Simulation summary

According to r2SCAN, wurtzite gallium monophosphide (No. 186) (+2.4% shear strain between [11-20] and [0001]) has a calculated minimum direct band gap of 1.663 eV. When GaP (P63mc) is measured, the band gap is 2.19 eV (nanostructure, film, 10 K, photoluminescence excitation).

According to MACE-MPA-0+D3(BJ) (machine-learned potential), cubic In₃N₄Sc (No. 221) (-4.5% biaxial strain in the (001) plane) has a volume per atom of 11.8 Å3/atom.